Simulation summary

[PET-OMat-S (machine-learned potential)] HfV2Mn (Immm, #71): highest zone-centre vibration of the computed cell = 269.3 cm⁻¹
[r2SCAN+rVV10] CrBr2Cl (P1) (remark: without LO-TO splitting): highest zone-center phonon = 338 cm⁻¹
[LAK] Ni2B (I4/mcm, #140), biaxial ε∥ = +1%, (001) plane: density of states within about 0.2 eV of the Fermi level = 0.614 states/eV per atom
[BEEF-vdW] RbKCaH4 (I4mm, #107): formation energy = -0.37 eV per atom
[HSE06+D3(BJ)] Ga4TeS3 (P3m1, #156): electron effective mass = 0.45 electron masses
[SevenNet-l3i5 (machine-learned potential)] AgGa4AlSe8 (P-42m, #111): formation energy = -0.59 eV per atom
[TPSSh] TlGaSSe (P63mc, #186), biaxial ε∥ = +1.2%, (0001) plane (remark: doubtful): calculated smallest direct gap = 0.244 eV
[PET-MAD-S 1.6+D3(BJ) (machine-learned potential)] SrTiO3 (P21/m, #11), +1.5% [001] uniaxial strain: volume = 16.3 Å³ per atom; vs expt.: unstrained SrTiO3 (Pm-3m): volume 11.85 Å³/atom (diffraction)